Calculations on KNa2CuO2 in I4mm (no spin) with r²SCAN yield a V/N of 16.8 A^3/atom.
Calculations on Hf10In3Sb3 in P-62m with r²SCAN+rVV10 yield a V/N of 21.5 A^3/atom.
With r²SCAN+U, we obtain for Ba16 Mo8 O48 Sc7 Zn1 in I4mm a V/N of 13.7 A^3/atom.
Calculations on Hf15 O32 W1 in P1 with r²SCAN yield a V/N of 11.5 A^3/atom.
Calculations on MgHf3N in Pm-3m with r²SCAN yield a V/N of 17.7 A^3/atom.
Calculations on As1 In1 Se1 in C2/m with r²SCAN+rVV10 yield a V/N of 25.9 A^3/atom.
With r²SCAN, we obtain for Pd1 Pt31 S32 in Immm a V/N of 18.7 A^3/atom.
Calculations on Cu9 Si2 Y1 in I4_1/amd with r²SCAN yield a V/N of 13.1 A^3/atom.
Calculations on Mo3Ir in Pm-3n with r²SCAN yield a V/N of 15.3 A^3/atom.
Calculations on As2 Ba1 P1 in C2/m with r²SCAN+rVV10 yield a V/N of 26.4 A^3/atom.
With r²SCAN, we obtain for Ca16 O32 Si7 V1 in P1 a V/N of 12.4 A^3/atom.
Calculations on Pb1 Pd5 Sb1 in P4/mmm with r²SCAN yield a V/N of 17.9 A^3/atom.
Calculations on Ac2 O6 Os1 in P2_1/c with r²SCAN+rVV10 yield a V/N of 15.6 A^3/atom.
With r²SCAN0, we obtain for barium monoaluminate in P6_322 a V/N of 14.7 A^3/atom. Experimentally, it has a volume of 14.82 Å³/atom (diffraction).
Calculations on Mg4ScAl3Cr4S16 in P2/m with HSE yield a V/N of 19.1 A^3/atom.
Calculations on Y5GaSe4 in I4/m with r²SCAN yield a V/N of 24.4 A^3/atom.